Computed values

RbIBrCl (R3m, #160) by WC => volume 34.5 Å^3/atom
pyrophyllite dehydroxylate (Al₂Si₄O₁₁) by SCAN+rVV10 => enthalpy of formation -3.17 eV per atom
TaMoW₈ (P1̄, #2) by PET-MAD-S 1.6 (machine-learned potential) => enthalpy of formation -0.04 eV per atom
BaPdCuGa (R3m, #160) by TM => enthalpy of formation -0.39 eV per atom
AgCN (P6mm, #183) by PBEsol+D3(BJ) => harmonic average of the effective mass of holes over crystal directions 1.242 m_e
YRu2P2 (I4/mmm) by r²SCAN => length of lattice vector a 4.032 Å, unit-cell edge length c 9.567 Å, density 7.537 g/cc, average nearest-neighbor distance ⟨dNN⟩ 2.490 Å
ZnGa₄P₄S (R3m, #160) by HSE06 => calculated minimum direct band gap 2.402 eV
NbMo (Amm2, #38) by PBEsol (remark: without LO-TO splitting) => top zone-centre optical mode 273 1/cm
MgCuNiAl (F4̄3m, #216), lattice fixed to that of MgPtNiAl by LAK => total magnetic moment per atom 0.00 μB per atom
Be₄ZnSe₅ (R3m, #160) by PET-OMat-S (machine-learned potential) (remark: without LO-TO splitting) => top zone-centre optical mode 556 1/cm
Ni₃PtAl₄ (Pmmm, #47), lattice fixed to that of Ru₃PtAl₄ by PBEsol => electronic DOS in a window of about ±0.2 eV centered on the Fermi energy 0.399 states/eV per atom
pyrophanite (TiMnO₃) (R3̄, #148) by r²SCAN (remark: not the ground state) => calculated band-gap energy 1.69 eV
anti-CdI2-type Ti2O (P-3m1) by GFN1-xTB (tight binding) => volume 12.5 Å^3/atom
Na₂PtSe₂ (Cmc2₁, #36), under uniaxial strain of +2.4% in the [010] direction by PET-MAD-S 1.6 (machine-learned potential) (remark: without LO-TO splitting) => top zone-centre optical mode 227 1/cm
AuSiAs (R3m), -1.5% uniaxial strain along [11-20] by PBEsol (remark: without LO-TO splitting) => top zone-centre optical mode 488 1/cm
W2CuNi (P4/mmm) by revTPSS => volume 13.1 Å^3/atom
Mg2TiO4 (C2/m) by LDA => volume 11.2 Å^3/atom
CaZn₂Ag₂ (I4/mmm, #139) by optB88-vdW => electronic DOS in a window of about ±0.2 eV centered on the Fermi energy 0.433 states/eV per atom
Ca₂GeO₄ (Ama2, #40) by PBEsol => volume 13.2 Å^3/atom; vs experimental value: Ca2GeO4 (Pnma): volume = 14.46 Å³/atom (295 K, diffraction)
Cs₂Li₃H₅ (C2/m, #12) by r²SCAN => harmonic average of the effective mass of holes over crystal directions 1.023 m_e
La2AlInO6 (R-3) by PBEsol => static dielectric constant ε0 34.3
BaAl2Te4 (P4/nbm) by r²SCAN => enthalpy of formation -1.09 eV per atom
CaPtPb₂O₆ (Cmmm, #65), +4.5% strain along [100], no Poisson relaxation by MACE-MPA-0 (machine-learned potential) => wavenumber of the lowest-lying optical phonon at the Brillouin zone centre (negative if imaginary) 51.37 1/cm
GaNbO₄ (I4̄m2, #119) by PBEsol => single-crystal elastic constant C13 143.6 GPa, single-crystal elastic constant C33 187.4 GPa, single-crystal elastic constant C44 34.01 GPa, Voigt-Reuss-Hill Poisson ratio ν_VRH 0.378, polycrystalline longitudinal sound velocity 6.888 km s⁻¹, speed of sound (shear waves, polycrystal) 3.049 km s⁻¹